First-principles data

[SevenNet-l3i5 (machine-learned potential)] YVO₃ (Pm3̄m): volume per atom = 11.8 Å3/atom [experiment: YVO3 (Pnma): volume 11.14 Å³/atom (diffraction)]